Calculated properties

NbMoRu2 (space group P4/mmm) (biaxial ε∥ = +1.5%, (100) plane) was studied in GGA-PBE, where its density of states within about 0.2 eV of the Fermi level equals 1.138 states/eV per atom.

MnVO3 (space group R-3) was studied in GGA-PBE (remark: doubtful), where its density of states within about 0.2 eV of the Fermi level equals 0.388 states/eV per atom and its spin polarisation near the Fermi level equals -90.04 %.

Within revPBE, RuCo2PtAl4 (space group Cmmm) (-0.5% biaxial strain in the (001) plane) is found to have a density of states within about 0.2 eV of the Fermi level of 0.348 states/eV per atom.

Within GGA-PBE, V4CoSb2 (space group I4/mcm) is found to have a formation energy of -0.12 eV per atom.

Within rigid-ion Morse (force field), rutile SnO2 (under uniaxial strain of +1.5% in the [001] direction) is found to have an energy relative to the unstrained cell of 2.881 meV/atom and a uniaxial stress, positive in tension of 5.110 GPa.

TiMg (space group P4/mmm) was studied in DFT-LDA, where its net magnetic moment equals 0.00 μB per atom.

LiScS2 (space group R-3m) was studied in GGA-PBEsol, where its volume equals 17.3 Å³ per atom.

Within GGA-PBEsol, Sc2InGaSe6 (space group R3) (+1% biaxial strain in the (0001) plane) is found to have a strain normal to the (0001) plane of -1.039 %.

Within PET-OMat-S (machine-learned potential), PdCd3 (space group Pm-3m) is found to have a formation energy of -0.22 eV per atom.

Within SCAN, ordered In0.25Ga0.75As (space group P-4m2) is found to have a volume of 24.0 Å³ per atom.

A nanosheet of Zr3SnS8 was studied in GGA-PBE (remark: doubtful: the gap is so narrow that the bands may be crossed or inverted), where its theoretical smallest direct gap equals 0.052 eV.

Within GGA-PBEsol, orthorhombic tridymite (SiO2) (space group C222_1) (uniaxial ε_[100] = +1%, ε⊥ = 0) is found to have a mean electron effective mass of 0.55 electron masses. In experiments on SiO2 (amorphous), the electron mass is 0.5 m_e (film, tunnelling effective mass, thermally grown thin oxide, Fowler-Nordheim tunnelling).

TaTiN2 (space group P-6) was studied in PET-OMAD-S (machine-learned potential), where its elastic constant C44 equals 164.5 GPa, its Poisson's ratio (Hill average) equals 0.264, its longitudinal speed of sound in a polycrystal equals 6.922 km/s, its transverse speed of sound in a polycrystal equals 3.920 km/s and its elastic Debye temperature equals 586.9 K.

Fe2Co4InSi (space group R-3m) was studied in PET-OMat-S (machine-learned potential), where its shear modulus (Hill average) equals 67.89 GPa, its Young's modulus (Hill average) equals 181.0 GPa, its elastic constant C11 equals 302.1 GPa, its elastic constant C12 equals 122.6 GPa, its elastic constant C13 equals 126.8 GPa and its elastic constant C33 equals 269.8 GPa.

Within HSE06@PBE, ordered Mg0.5Zn0.5Se (space group R-3m) (pressure: 1 GPa) is found to have a theoretical smallest direct gap of 1.482 eV.

ScSbO4 (space group Cmmm) (+5.4% shear strain between [001] and [010]) was studied in WC, where its theoretical smallest direct gap equals 1.363 eV.

Within GGA-PBEsol, Cd2PtZn (space group P4/mmm) is found to have a lattice constant a of 3.485 Å, a lattice constant c of 5.669 Å, a density of 11.70 g/cm³, a mean distance to the nearest neighbour of 2.823 Å, a shortest distance from Pt to its first shell of neighbours of 2.835 Å and a longest distance from Pt to its first shell of neighbours of 2.837 Å.

CdZn4S5 (space group R3m) was studied in GGA-PBEsol, where its hole mass (harmonic mean over directions) equals 0.507 m_e.

hcp Mg (biaxial ε∥ = +1%, (0001) plane) was studied in PET-OMAD-S (machine-learned potential) (remark: without LO-TO splitting), where its highest zone-center phonon frequency equals 250 cm⁻¹. In experiments on unstrained Mg (hcp, P63/mmc), the highest zone-centre phonon is 7.23 THz (290 K, Γ3+ mode, from force-constant fit to measured phonon data).

Ag3Sb (space group Pmm2) (-0.5% biaxial strain in the (001) plane) was studied in GGA-PBE, where its density of states within about 0.2 eV of the Fermi level equals 0.277 states/eV per atom.

HfSi5N8 (space group I-4) (in the HfGe5N8 lattice) was studied in r²SCAN, where its mean distance to the nearest neighbour equals 1.828 Å and its mean distance from the Si site to its 4 nearest neighbours equals 1.844 Å.

Within DFT-LDA, Pt2Y (space group Fd-3m) is found to have a formation energy of -1.13 eV per atom.

MgSiN2 (space group P-6m2) was studied in GGA-PBE, where its formation energy equals -0.47 eV per atom.

VCr3Si4 (space group R3) was studied in r²SCAN, where its density of states within about 0.2 eV of the Fermi level equals 0.829 states/eV per atom.

Dy3FeAlS7 (space group P63) was studied in GGA-PBE, where its formation energy equals -1.85 eV per atom.

Within rev-vdW-DF2, ordered Sn0.5Ge2Si0.5N4 (space group C2/m) is found to have a theoretical band gap of 1.10 eV.

PbAl2B2O7 (space group R32) was studied in PBE0@PBE, where its theoretical smallest direct gap equals 6.954 eV.

beta-GeTe was studied in GGA-PBE, where its volume equals 27.2 Å³ per atom. As measured, GeTe (Fm-3m) has a volume of 27.27 Å³/atom (diffraction).

CaMg2Sb2 (space group P-3m1) (uniaxial ε_[1-100] = +2.4%, ε⊥ = 0) was studied in GGA-PBE, where its lowest optical phonon at the zone centre (negative if imaginary) equals 72.02 cm⁻¹.

NaAg4Br5 (space group C2/m) (biaxial ε∥ = +2.4%, (001) plane) was studied in WC (remark: doubtful: it relaxed to a cell whose proportions differ from the given one's by over 8%), where its theoretical band gap equals 1.02 eV.

Within r²SCAN, ordered Hf0.25Zr0.75O2 (space group Pmm2) (biaxial ε∥ = +1.6%, (100) plane) is found to have a volume of 11.4 Å³ per atom.

hexagonal CsMgCl3 (biaxial ε∥ = +0.5%, (0001) plane) was studied in GGA-PBE, where its volume equals 30.3 Å³ per atom.